[HSE06] alpha-tungsten monocarbide, cadmium atom occupying a tungsten lattice site, 1 in 18: substitution energy = 6.7 eV
[optB86b-vdW] Nb2V2C3 (R3m), Mn substituting for Nb (6-fold site), 1 in 8 (remark: doubtful: it includes the strain energy of another functional's geometry): substitution energy = 1.9 eV
[HSE06] K2SrZn2S4 (C2/m), neutral strontium-on-potassium antisite, 27-atom cell, from the pure elements (remark: doubtful: it includes the strain energy of another functional's geometry): formation energy = 0.6 eV
[r2SCAN+SOC] LaPtGa3 (I4mm) (remark: doubtful: it includes the strain energy of another functional's geometry): formation energy = -0.9 eV/atom
[r2SCAN] Co5NiCu4 (P3m1), iridium atom occupying a cobalt lattice site (site 1 of 5), 6.67% Ir: density of states within about 0.4 eV of the Fermi level = 0.702 states/eV per atom, spin polarisation near the Fermi level = -56.59 %, net spin moment of the cell = 27.66 μB, largest spin moment on one atom = 1.914 μB
[r2SCAN+D3(BJ)] reidite (zirconium(IV) silicate), indium atom occupying a silicon lattice site, 1 in 10: net spin moment of the cell = 1 μB, largest spin moment on one atom = 0.081 μB
[PBEsol] MoMnFeAl(110) slab (F-43m), 4.1 Å film: mean distance to the nearest neighbour = 2.430 Å, distance between the film's outermost nuclei = 2.601 Å, shortest distance between two atoms = 2.385 Å
[r2SCAN-L] Ca3Ir2B (C2/c), neutral boron vacancy, 24-atom cell: density of states within about 0.4 eV of the Fermi level = 0.443 states/eV per atom
[r2SCAN] SrRuRhP2 (I-4m2): lattice constant a = 3.964 Å, lattice constant c = 11.81 Å
[PBEsol] Nb4BSi (P4/mcc): density of states within about 0.4 eV of the Fermi level = 0.497 states/eV per atom, shear modulus (Hill average) = 132.9 GPa, Young's modulus (Hill average) = 331.3 GPa, elastic constant C11 = 378.8 GPa, elastic constant C12 = 124.1 GPa, elastic constant C13 = 151.8 GPa
[HSE06] CaPtZnAl2(100) slab (I4mm), 6.2 Å film: calculated band gap = 0.0 eV
[PBEsol] Cs2K2CdAsP (R3m) (remark: doubtful): mean electronic relative permittivity = 5.312, long-wavelength refractive index (mean over directions) = 2.305
[r2SCAN] NbTi2Si2C5 (P3m1), neutral native niobium interstitial, 30-atom cell (remark: doubtful: the cells may differ in a second way, such as a distortion that only some of them made, so their differences needn't come from the stated change): density of states within about 0.4 eV of the Fermi level = 0.161 states/eV per atom
[r2SCAN] Ti4NbN4(100) slab (I4/m), 10.0 Å film: mean distance to the nearest neighbour = 2.023 Å, distance between the film's outermost nuclei = 9.355 Å, shortest distance between two atoms = 1.918 Å
[rev-vdW-DF2] ZrPt3S2Se6 (P3m1), neutral interstitial lithium atom, 36-atom cell, from the pure elements: formation energy = -1.5 eV
[LDA] Cs4TlCl5(110) slab (I4), 22.7 Å film (remark: doubtful: it includes the strain energy of another functional's geometry): surface energy = 0.2 J/m2
[r2SCAN] NaAsS2 (Cc), neutral Na vacancy, 32-atom cell: net spin moment of the cell = 0.999 μB, largest spin moment on one atom = 0.130 μB
[HSE06] Yb5Si3 (P63/mcm) (remark: doubtful: it includes the strain energy of another functional's geometry): formation energy = -0.3 eV/atom; vs experiment: formation enthalpy -386.4 kJ/mol (298 K, Knudsen effusion mass spectrometry and weight loss)
[r2SCAN] Hf2Zn3(001) slab (Cmcm), 6.3 Å film: mean distance to the nearest neighbour = 2.638 Å, distance between the film's outermost nuclei = 4.443 Å, shortest distance between two atoms = 2.491 Å
[r2SCAN+rVV10] Zn3Al2Zr3N8 (Cm), carbon atom occupying a nitrogen lattice site (site 5 of 6), 1 in 16: substitution energy = 3.6 eV
[HSE06] PtCoO2 (R-3m): density of states within about 0.4 eV of the Fermi level = 0.090 states/eV per atom
[r2SCAN] L12 Fe3Ga, cadmium atom occupying a gallium lattice site, 1 in 8: lattice constant a = 3.661 Å, mean distance from the doped site to its 12 nearest neighbours = 2.644 Å, change in volume per atom = 1.698 %
[PBEsol] Fe3PtNi2 (P4/mmm) (remark: without LO-TO splitting): highest zone-center phonon frequency = 289 cm-1
[HSE06] Sb2Se3 (P21/m), Br substituting for Se (site 3 of 3), 1 in 24 (remark: doubtful: it includes the strain energy of another functional's geometry): substitution energy = -0.2 eV
[r2SCAN+D3(BJ)] KPb2C2O6F (P63/mmc), two-dimensional structure, 2 layers: ionization energy = 5.5 eV
[PBEsol] GeSi6C6Sn (Cm), neutral Si vacancy (site 2 of 6), 28-atom cell, from the pure elements (remark: doubtful: it relaxed to a cell whose proportions differ from the given one's by over 8%): formation energy = 0.8 eV
[r2SCAN] La2Ir2RhHg (C2/m): formation energy = -0.6 eV/atom
[PBEsol] Ca2Zn6Si3 (P31m), neutral Zn vacancy (4-fold site), 33-atom cell: density of states within about 0.4 eV of the Fermi level = 0.286 states/eV per atom
[r2SCAN] V2Ru3Ir3 (P-6m2), copper atom occupying an iridium lattice site, 1 in 9: substitution energy = 1.1 eV
[PET-MAD-S 1.6 (machine-learned potential)] PtPd2Ge4 (R-3m): lowest optical phonon at the zone centre (negative if imaginary) = 42.48 cm⁻¹
[PBEsol+SOC] Cs2LiCrBr6 (P-3m1): net magnetic moment = 0.3 μB/atom
[MACE-MPA-0 (machine-learned potential)] Co3CuAl4 (P4/mmm), cadmium atom occupying an aluminum lattice site (13-fold site), 1 in 16: substitution energy = 1.6 eV